Calculated properties

BaAgSbSe3 (P2_1/m) by hybrid DFT (HSE06) (remark: doubtful) → orientationally averaged effective hole mass (harmonic average) 0.922 m_0
Mg5Zr4 (I4/mmm), (101) face, 7.6-Å-thick slab by DFT-PBEsol → surface energy 1.43 J/m^2
Mn2Ga2Sn (P-3m1), (10-10) face, 11.3-Å-thick slab by DFT-PBEsol → electronic DOS in a window of about ±0.2 eV centered on the Fermi energy 0.573 states/eV per atom, spin polarization near EF -4.45 %, maximum atom-resolved spin moment 3.324 μB
PtCoO2 delafossite, Mo-for-Co substitution, 1/7 substitution by r2SCAN+rVV10 → electronic DOS in a window of about ±0.4 eV centered on the Fermi energy 0.243 states/eV per atom, spin polarization near EF 34.25 %, total magnetic moment per cell 2.953 μB, maximum atom-resolved spin moment 1.626 μB
TiCu2Al (P2/m) by SCAN+rVV10 → electronic DOS in a window of about ±0.4 eV centered on the Fermi energy 0.784 states/eV per atom
Nb14ZnSn (P4/mmm) by DFT (r2SCAN) → electronic DOS in a window of about ±0.4 eV centered on the Fermi energy 1.012 states/eV per atom
rock salt PuSb by hybrid DFT (HSE06) → total magnetic moment per atom 2.53 μB/atom [experiment: saturation moment per atom 0.335 μB (magnetization along the easy [100] axis)]
Sc4Sb3Se (Pmm2), S-for-Se substitution, 1/4 substitution by rMS-RPBEl → electronic DOS in a window of about ±0.4 eV centered on the Fermi energy 0.376 states/eV per atom
Ag12GaSn3 (P4/mmm), neutral Ag on the Sn site (site 1 of 2), cell size N_atoms = 32 by r2SCAN+SOC → electronic DOS in a window of about ±0.4 eV centered on the Fermi energy 0.298 states/eV per atom
Y5SnS4 (I4/m) by hybrid DFT (HSE06) → theoretical energy gap 0.00 eV
CaCu2Sb2O4Se2 (C2/m), Bi-for-Sb substitution, 1/8 substitution by rVV10 → substitutional energy 0.25 eV
Rh7Ni (Immm) by DFT-PBEsol → total magnetic moment per atom 0.25 μB/atom
InSn3, (0001) film, about 11 Å thick, with Ga for the outermost In by hybrid DFT (HSE06) → theoretical energy gap 0.00 eV
Ti3WCo2 (P4/mmm) by DFT (r2SCAN) → volume per atom 13.9 Å^3/atom
Ga2Al2NP3 (Cm), (010) surface, 7.3 Å film by DFT-PBEsol → surface energy 0.80 J/m^2
Zr2PtSi2 (P4/mbm), (100) face, 9.5-Å-thick slab by DFT-PBEsol → surface energy 2.15 J/m^2
Zr8C4O3 (C2/m), neutral H in an interstitial position, 30-atom supercell, elemental reference states by hybrid DFT (HSE06) (remark: doubtful: it includes the strain energy of another functional's geometry) → formation enthalpy -0.43 eV
TiNb, slab cut parallel to the (110) plane, approximately 10 Å thick by DFT (LDA) → electronic DOS in a window of about ±0.2 eV centered on the Fermi energy 1.614 states/eV per atom
beta-ZnP2 (P21/c), B substituting for P (site 4 of 4), 1 in 16 by DFT (r2SCAN) → substitutional energy 2.49 eV
Zr6NiCl15 (Im-3m), S substituting for Cl (site 1 of 2), 1 in 30 by DFT (r2SCAN) → lattice parameter a 10.24 Å, average distance from the dopant site to its 2 nearest neighbors 2.473 Å, relative change in mean atomic volume -0.292 %
Pt2Al3 (P-3m1), (11-20) face, 6.3-Å-thick slab by rMS-RPBEl (remark: doubtful) → electronic DOS in a window of about ±0.2 eV centered on the Fermi energy 0.320 states/eV per atom
Mg3Pd2In (P4/mmm), (110) face, 8.7-Å-thick slab by HISS (remark: doubtful: it includes the strain energy of another functional's geometry) → surface energy 0.99 J/m^2
Hf3Mn2Pd (P4/mmm), (110) surface, 6.7 Å film by hybrid DFT (HSE06) → E_vac − EF 3.97 eV
Ru4Ni (Immm), (010) face, 7.4-Å-thick slab by PET-OMat-S (machine-learned potential) → surface energy 2.86 J/m^2